wurtzite-derived ZnSiN$_{2}$ by NEVPT2 → Co²⁺ ⁴T_1(F) absorption band energy 0.93 eV, d–d excitation energy to the ⁴T_1(P) state of Co(II) 2.44 eV
RhGeTe [Pbca] by r²SCAN → shear modulus G 78 GPa, Young's modulus 191 GPa
AlTi$_{2}$Se$_{4}$ [P2$_{1}$/m] by r²SCAN+rVV10 → mass density 4.84 g/cm³, energy above the convex hull of competing phases 41 meV/atom, energy of cohesion 4.68 eV atom⁻¹, DOS(E$_{F}$) 0.33 per eV per atom
Sm$_{3}$TaN$_{4}$ [C2/c] by r²SCAN → volume per atom 14.2 Å^3/atom
SnH6C2P2O6 [P63] by r²SCAN+rVV10 → interlayer sliding barrier 0.11 meV/Å^2, sliding barrier ΔE$_{slide}$ (larger value if there are two inequivalent gaps) 0.11 meV/Å^2
Ta$_{2}$C(121) [Pbcn] by r²SCAN → γ$_{surf}$ 3.11 J/m²
BaAl$_{2}$O(BO$_{3}$)$_{2}$ [Cmcm] by HSE06 → theoretical VBM–CBM gap 5.64 eV [experiment: BaAl2O(BO3)2 (R32): optical gap = 6.19 eV]
K$_{2}$VO$_{3}$ [Cmce] by r²SCAN → theoretical VBM–CBM gap 0.81 eV
CsMgCl$_{3}$ [P6$_{3}$/mmc] by HSE06 → theoretical E$_{g}$ (direct) 6.83 eV, theoretical E$_{g}$ (with SOC) 6.83 eV [experiment: band gap = 8.5 eV]
SnSb$_{3}$S$_{3}$Br$_{5}$ [P1] by r²SCAN+rVV10 → mass density 4.83 g/cm³, energy above the convex hull of competing phases 38 meV/atom, energy of cohesion 2.91 eV atom⁻¹
Ga(OH)$_{2}$F(11$\bar{1}$) [P$\bar{1}$], against: InP by band alignment in DD-RSH-CAM (as a correction to r²SCAN+rVV10) (remark: about 0.5 eV more on a face of like energy) → DD-RSH-CAM barrier height Φ$_{e}$ for electrons coming from InP 0.76 eV, lowest charge-injection barrier Φ$_{min}$ from InP at the DD-RSH-CAM level 0.76 eV
LiCaYMg$_{3}$N$_{4}$ [Pc] by r²SCAN+rVV10 → net spin moment 0.00 μB per atom